[r²SCAN+rVV10] Na2ZrSe3 in C2/m: cell volume per atom = 24 Å³/atom; vs expt.: volume 23.81 Å³/atom (diffraction)